{"compound": "L21 HfNi₂Ga", "method": "r²SCAN", "lattice parameter a [Å]": 6.015, "crystal density [g/cm³]": 11.16, "avg. NN distance rNN [Å]": 2.604, "shortest interatomic distance [Å]": 2.604, "measured": "a = 6.045 Å (diffraction)"}
{"compound": "cubic Y₂O₃", "space_group": "Ia3̄, no. 206", "system": "Si_O, 1-in-24 replacement", "method": "HSE06", "lattice parameter a [Å]": 10.67, "mean distance between the dopant and its 4 nearest neighbours [Å]": 2.509, "change in cell volume per atom [%]": 2.323}
{"compound": "wurtz-stannite Cu₂HgSiS₄", "system": "Sb_Hg, 1-in-4 replacement", "method": "r²SCAN", "lattice parameter a [Å]": 7.815, "cell length b [Å]": 6.348, "c [Å]": 6.284, "mean distance between the dopant and its 4 nearest neighbours [Å]": 2.768, "change in cell volume per atom [%]": 1.413}
{"compound": "La₂Cd₂PSbO₂", "space_group": "P4mm, no. 99", "system": "S_O, 1-in-8 replacement", "method": "r²SCAN", "lattice parameter a [Å]": 4.316, "c [Å]": 9.528, "mean distance between the dopant and its 4 nearest neighbours [Å]": 2.682, "change in cell volume per atom [%]": 3.104}
{"compound": "Ca₂SnGeSe₄", "space_group": "P2/m, no. 10", "method": "r²SCAN", "lattice parameter a [Å]": 7.238, "cell length b [Å]": 4.174, "c [Å]": 7.278}
{"compound": "LaCo4Al", "space_group": "P-6m2", "system": "Sr substituting for La, 1 in 6", "method": "PBEsol", "lattice parameter a [Å]": 5.120, "c [Å]": 3.815, "mean distance between the dopant and its 18 nearest neighbours [Å]": 3.126, "change in cell volume per atom [%]": 0.202}
{"compound": "Al₅Ge", "space_group": "Cmmm, no. 65", "method": "r²SCAN", "lattice parameter a [Å]": 4.066, "cell length b [Å]": 12.18, "c [Å]": 3.940}
{"compound": "Hf3S2Se3Te", "space_group": "Cm", "method": "HSE06+D3", "lattice parameter a [Å]": 14.26, "cell length b [Å]": 3.733, "c [Å]": 9.225, "crystal density [g/cm³]": 6.885, "avg. NN distance rNN [Å]": 2.607, "β (conventional cell) [degrees]": 108.7}
{"compound": "Ru3Pt5", "space_group": "P4/mmm", "system": "Ag substituting for Ru (site 2 of 2), 16.7% Ag", "method": "r²SCAN", "lattice parameter a [Å]": 2.740, "c [Å]": 15.77, "mean distance between the dopant and its 12 nearest neighbours [Å]": 2.776, "change in cell volume per atom [%]": 1.384}
{"compound": "ZrAuZn₂", "space_group": "Cmcm, no. 63", "method": "r²SCAN", "lattice parameter a [Å]": 6.345, "cell length b [Å]": 9.776, "c [Å]": 4.363, "crystal density [g/cm³]": 10.28, "avg. NN distance rNN [Å]": 2.729, "avg. distance from Au to its 12 NNs [Å]": 2.884}
{"compound": "Ni₃Sn₂", "space_group": "C2/m, no. 12", "system": "Al_Sn (6-fold site), 1-in-12 replacement", "method": "r²SCAN", "lattice parameter a [Å]": 9.007, "cell length b [Å]": 5.201, "c [Å]": 7.127, "mean distance between the dopant and its 6 nearest neighbours [Å]": 2.530, "change in cell volume per atom [%]": -1.482}
{"compound": "ordered Hg₀.₅Zn₀.₅Se", "space_group": "P1, no. 1", "method": "r²SCAN", "lattice parameter a [Å]": 4.157, "cell length b [Å]": 7.227, "c [Å]": 7.291}